GeIn₂O₆Zn (space group No. 146); vdW-DF-C09; computed direct band gap 1.601 eV
BiLi₂O₆Ta (space group No. 146), +4.5% shear strain between [0001] and [11-20]; DD-RSH-CAM; onset of the high-absorption region (α ≥ 10/μm) 4.271 eV; power reflection coefficient at 589 nm 13.83 %; index of refraction n for 589 nm light 2.184; extinction coefficient at 589 nm 0.000; index of refraction n for 193 nm light 1.927; extinction coefficient at 193 nm 0.547
CoNi₄Si₃Y₂ (space group No. 115), at 6 GPa; r2SCAN; net magnetic moment μ 0.2 μB/atom
LiN3 (space group R-3m), +1.12% shear strain between [0001] and [1-100]; evGW0@r2SCAN (remark: doubtful: the step to a band edge, which was taken from another method's bands, may not hold here); computed direct band gap 7.985 eV
Fe₂O₅Sr₂ (space group No. 57), -0.8% uniaxial strain along [010]; SevenNet-0 (machine-learned potential); average volume per atom 14 Å³/atom; vs expt.: unstrained Fe2O5Sr2 (Ima2): volume 13.57 Å³/atom (diffraction)
Ti2Pd3NiGe3 (space group Amm2), +3% biaxial strain in the (001) plane, other dimensions held; SevenNet-l3i5 (machine-learned potential); E_strained − E_unstrained 25.59 meV per atom; average of the two in-plane principal stresses (tension taken as positive) 8.225 GPa
NbW (space group P4/mmm); PET-OMAD-S (machine-learned potential); energy difference ΔE with respect to the Fd3̄m ordered configuration 17.72 meV per atom
Cl₂Ge₃H₁₀N₂O₄ (space group No. 2); MACE-MPA-0+D3(BJ) (machine-learned potential); G_Hill 8.51 GPa; polycrystalline Young's modulus (Hill) 22.49 GPa; ν_VRH 0.321
InMnGe (space group P4/nmm); r2SCAN (remark: doubtful; without LO-TO splitting); maximum zone-center phonon frequency (no LO-TO splitting) 216 1/cm
LaYNi4Ga2 (space group P-6m2); mBEEF; ΔE_f -0.6 eV/atom
Ba3Ca2Nb4O15 (space group P3m1); PBEsol; hole effective mass (harmonic mean over directions) 1.642 m_0
Be₂S₅Se₂Zn₅ (space group No. 160); PET-OMat-S (machine-learned potential); elastic stiffness constant C44 31.38 GPa; ν_VRH 0.284; speed of sound (longitudinal, polycrystalline) 5.349 km s⁻¹; transverse sound velocity v_t of the polycrystalline aggregate 2.938 km s⁻¹; Debye temperature from elastic constants 362.3 K
C₁₀HgMn₂O₁₀ (space group No. 2), at 4.5 GPa; optPBE-vdW; average volume per atom 13 Å³/atom; vs expt.: C10HgMn2O10 (P-1) at ambient pressure: volume 16.19 Å³/atom (diffraction)
Ga₃Pt₄Y₂Zn (space group No. 115), -3.6% uniaxial strain along [110]; PBEsol; electronic DOS in a window of about ±0.2 eV centered on the Fermi energy 0.433 states/eV per atom; E_strained − E_unstrained 10.94 meV per atom; stress along the uniaxial loading direction (positive for tension) -5.673 GPa
C₁₄H₂₂CuN₄ (space group No. 2), at 0.5 GPa; rVV10 (remark: doubtful: the cell isn't fully relaxed); hole effective mass (harmonic mean over directions) 6.314 m_0; largest single-site spin moment (m_max) 0.550 μ_B
As3Al2N3P2 (space group Cm); PET-OMat-S (machine-learned potential) (remark: without LO-TO splitting); maximum zone-center phonon frequency (no LO-TO splitting) 737 1/cm
A15 V3Sn (space group Pm-3n); TM; average volume per atom 15 Å³/atom; vs expt.: volume 15.23 Å³/atom (diffraction)
AgAu₃Cu₃ (space group No. 107); EAM (force field) (remark: without LO-TO splitting); maximum zone-center phonon frequency (no LO-TO splitting) 209 1/cm
ordered TiSnS₂.₅Se₁.₅ (space group No. 156), at 2 GPa; HSE12; computed band gap 0.9 eV
ordered SnS₀.₅Se₁.₅ (space group No. 156); TASK; electronic DOS in a window of about ±0.2 eV centered on the Fermi energy 0.234 states/eV per atom
ordered ZnSn₀.₅Ge₀.₅N₂ (space group No. 31), +2.25% biaxial strain in the (010) plane; PET-MAD-S 1.6 (machine-learned potential); average volume per atom 13 Å³/atom
La3CuPbS7 (space group P63); HSE06; computed direct band gap 1.847 eV
Co₂Pt₅Zr (space group No. 139), spins alternating (100) planes; HSE06; average volume per atom 15 Å³/atom
LaZrN2 (space group R-3m), +2.25% biaxial strain in the (0001) plane; PBEsol; computed band gap 0.0 eV
Fe₅NiRh₄ (space group No. 156); HSE06 (remark: doubtful: it includes the strain energy of another functional's geometry); ΔE_f -0.1 eV/atom
AgInSe₂ (space group No. 84), +1% uniaxial strain along [100], other dimensions held; PBEsol (remark: doubtful); hole effective mass (harmonic mean over directions) 0.758 m_0
GaIn3P2Sb2 (space group Amm2); r2SCAN; density 5.202 g/cm^3; average distance from each atom to its closest neighbor 2.574 angstrom; cell parameter a 4.337 angstrom; unit-cell edge length b 8.614 angstrom; c 12.30 angstrom; In-site bond length averaged over the 4 nearest neighbours 2.687 angstrom
As₂La₂Pd (space group No. 194); r2SCAN+SOC; average volume per atom 25 Å³/atom
Zn3InAlSe6 (space group R3), +3% biaxial strain in the (0001) plane; r2SCAN+D3(BJ); hole effective mass (harmonic mean over directions) 0.521 m_0
CFe₂Ge₂Y₂ (space group No. 12); PBEsol+DMFT; long-time d-shell moment in the paramagnet (maximum over sites) 0.178 μ_B; instantaneous d-shell moment (maximum over sites) 1.743 μ_B; QP mass enhancement 1.231
BrCl₃Sn (space group No. 31), at 0.5 GPa; DD-r2SCANH; computed band gap 6.2 eV
Ge₃Ni₂Pd₄ (space group No. 38), +1% biaxial strain in the (001) plane; r2SCAN; maximum distance from Ni to its first-shell neighbors 3.202 angstrom